First-principles data

## ZnBe2S3 (Cc)
DFT-HSE06 results
computed band gap: 4.08 eV

## Sc2(SeO3)3 (P63/m)
r²SCAN+rVV10 results
hole self-trapping energy: 0.746 eV
depth of the self-trapped hole's level: 1.95 eV

## Sc₅As₄Te (#71), Neᵢ center
DFT-r2SCAN results
binding energy of one added Ne atom: -3.81 eV
volume that one added Ne atom takes up: 19.4 Å³
change of the cell's net moment with one Ne atom added: 0.00 μB

## Tm₆CoBi₂ (#189)
DFT-r2SCAN results
shear modulus: 34 GPa
Young's modulus: 87 GPa

## Ag2In2Se3S (C2), Bi on Se's site
the study of a defect (r²SCAN+rVV10, against HSE06's band edges) results
defect's formation energy in mid-gap, under the growth that favours it: 2.16 eV

## Ti₃Ta₂MoB₄ (#38)
RPBE results
remark: −2.89 eV and −2.50 eV on other faces
adsorption energy of O by RPBE: -3.051 eV

## SrCu9Si4 (I4/mcm), (001) surface
RPBE results
adsorption energy of O by RPBE: -0.42 eV
adsorption energy of CO by RPBE: -0.74 eV
adsorption energy of O less that of CO by RPBE: 0.31 eV

## M'-type TmTaO₄
DFT-r2SCAN results
bulk modulus: 158 GPa

## Ba5Nb2O9(O2) (C2/c)
DD-RSH-CAM results
computed band gap by DD-RSH-CAM: 5.62 eV

## AgCuZnSiTe₄ (#82)
DFT-HSE06 results
computed least direct gap: 0.95 eV
computed band gap with spin-orbit coupling: 0.72 eV

## Y₂InN (#63), neutral V_In center, In-rich growth conditions
DFT-r2SCAN results
formation energy: 1.94 eV

## Nb₃GaN (#63), (001) slab
DFT-r2SCAN results
surface energy: 2.37 J/m2

## Ca₆GeO₈ (#225)
DFT-HSE06 results
computed band gap: 4.36 eV

## ordered PbZr₀.₅Ti₀.₅O₃ (#107)
DFT-r2SCAN results
electronic permittivity by r2SCAN: 6.02
expt.: PbZr0.5Ti0.5O3 (perovskite, P4mm): electronic permittivity = 5.64 (film, spectroscopic ellipsometry)

## ZnTeO₄ (#13), (100) slab
DFT-r2SCAN results
surface energy: 0.92 J/m2

## witherite (BaCO₃) (#62)
an optimally tuned hybrid (PBE-based) results
tuned share of exact exchange at short range: 34.6 %
spread of the Wannier function that it's tuned on: 1.83 Å²